First-principles data

Formula, Symmetry, Case, Functional, Remark, Result, experiment
InTe2, Cmcm, -, rVV10, doubtful, electronic density of states near the Fermi level (within about 0.2 eV) 0.454 states/eV per atom, -
CdHgZn2S4, "Fmm2, no. 42", -, DFT-r2SCAN, -, energy relative to the ordered I-4 structure 12.27 meV atom⁻¹, -
3R-silver indium oxide, -, -2% (11-20) biaxial strain, DFT-HSE06, -, unit-cell parameter a 3.266 Å; cell length c 18.53 Å; density ρ 7.275 g cm⁻³; average nearest-neighbor distance 2.073 Å; minimum distance from In to its nearest neighbors 2.147 Å; maximum distance from In to its first-shell neighbors 2.181 Å, "unstrained AgInO2 (3-layer polytype, R-3m): a = 3.276, c = 18.875 Å (powder X-ray diffraction)"
ScW5, "C2/m, no. 12", -, DFT-r2SCAN, -, Debye temperature from elastic constants 335.4 K, -
Ru2VO6, "P-421m, no. 113", -, DFT-PBEsol, without LO-TO splitting, highest optical phonon frequency at Γ 820 cm-1, -
CuNi2In, "I-4m2, no. 119", -, DFT (LDA), -, theoretical energy gap 0.00 eV, -
In4Al2PAs5, "P3m1, no. 156", -, DFT-r2SCAN, -, electron band mass 0.07 m₀, -
potassium hexafluoropalladate(IV) (K2PdF6), "Fm-3m, no. 225", -, DFT-r2SCAN, -, E_f -2.34 eV/atom, "K2PdF6 (P-3m1): formation enthalpy = -2040 kJ/mol (at 298 K, by solution calorimetry)"
In2AlP3, "Cmcm, no. 63", -, LDA+SOC, -, electronic density of states near the Fermi level (within about 0.4 eV) 0.438 states/eV per atom, -
Ba2CuPd3Zn4, "C222, no. 21", -, rVV10, -, electronic density of states near the Fermi level (within about 0.2 eV) 0.466 states/eV per atom, -
Sc2SnN3, "P-3m1, no. 164", -, v2-sregTM, -, electronic density of states near the Fermi level (within about 0.2 eV) 0.226 states/eV per atom, -
Nb6AlSnC2, "Fm-3m, no. 225", -, DFT-PBEsol, -, V/N 15.8 A^3/atom, -
NaGeP, "R3m, no. 160", -, DFT-PBEsol, -, electron band mass 0.27 m₀, -
W2SSe2Te, "P3m1, no. 156", -0.8% (0001) biaxial strain, HSE06+D3, -, theoretical minimum direct band gap 1.435 eV; elastic strain energy 2.303 meV atom⁻¹; average in-plane stress (tensile positive) -2.098 GPa, -
Sc5Pt4Li, "P4/mmm, no. 123", -2.4% (001) biaxial strain, DFT-r2SCAN, -, lattice strain Δd/d0 of the (001) planes 4.142 %, -
BaAgPSe4, "I-4, no. 82", -, DFT-r2SCAN, doubtful: it relaxed to a cell whose proportions differ from the given one's by over 8%, hole eff. mass (directional harmonic avg.) 1.853 m₀; median optical transition energy E_med 5.130 eV, -
Ba2SrSn2O7, "I4/mmm, no. 139", -, SevenNet-l3i5 (machine-learned potential), -, lowest optical-branch frequency at the BZ center (negative for an imaginary mode) 42.17 cm-1, -
InGaSe2, "P3m1, no. 156", -, DFT-r2SCAN, doubtful: it includes the strain energy of another functional's geometry, E_f -0.66 eV/atom, -
C6H4F8N2O6, "P-1, no. 2", -1.5% [100] uniaxial strain, r²SCAN+D3(BJ), -, V/N 10.4 A^3/atom, "unstrained C6H4F8N2O6 (P-1): volume = 11.69 Å³/atom (293 K, diffraction)"
CB4Cl6O, R3m, -, rVV10, -, V/N 20.8 A^3/atom, "volume = 22.69 Å³/atom (292 K, diffraction)"
C10H18, P21/c, at 2 GPa, HSE06+D3, -, unit-cell parameter a 4.952 Å; b 9.928 Å; cell length c 8.833 Å; density ρ 1.259 g cm⁻³; average nearest-neighbor distance 1.094 Å; minimum distance from H to its nearest neighbors 1.089 Å, "C10H18 (P21/c): a = 5.264 Å (100 K, synchrotron powder X-ray diffraction, on the paper's own axes)"
Ag2Sb2MnSe6, "C2/c, no. 15", -, DFT-PBEsol, -, E_f -0.22 eV/atom, -
AgCu2BiF8, "I-4, no. 82", -, PET-MAD-S 1.6 (machine-learned potential), -, V/N 13.4 A^3/atom, -
W2Ru5, "R-3m, no. 166", -1.2% (0001) biaxial strain, DFT-r2SCAN, -, V/N 14.1 A^3/atom, -